* Si5C (I-4m2), +2% uniaxial strain along [001]: r2SCAN cell volume per atom 16.6 Å3/atom
* ScInO3 (R3c): PBEsol cell volume per atom 12.1 Å3/atom
* InGa2As3 (P63mc): PBEsol C44 28.17 GPa, Poisson's ratio (Hill) 0.269, Vickers hardness predicted by an empirical model 5.160 GPa, longitudinal sound velocity vl (polycrystalline) 4.469 km/s, transverse acoustic velocity vT in polycrystalline form 2.511 km/s, Debye temperature from elastic constants 286.6 K
* cubic Mg2Sn: PBE+D3(BJ) ΔHf -0.19 eV atom⁻¹; vs measured: formation enthalpy -18.3 kcal/mol (298 K)
* cubic ZrN: MACE-MPA-0 (machine-learned potential) longitudinal sound velocity vl (polycrystalline) 7.666 km/s, transverse acoustic velocity vT in polycrystalline form 4.220 km/s, Debye temperature from elastic constants 607.5 K; vs measured: Debye temperature 515 K (calorimetric, heat capacity)
* InSb-IV (Cmcm, orthorhombic), uniaxial strain ε = +1.6% along [001]: MACE-MPA-0 (machine-learned potential) (remark: doubtful: it relaxed to a cell whose proportions differ from the given one's by over 8%) cell volume per atom 29.7 Å3/atom; vs measured: unstrained InSb (F-43m): volume 33.85 Å³/atom (diffraction)
* B2NSb (Imm2): rev-vdW-DF2 ΔHf 0.59 eV atom⁻¹
* MgLa6Al (P4/mmm, tetragonal), uniaxial strain ε = +2% along [001]: PBE DOS within ~0.2 eV of EF 1.203 states/eV per atom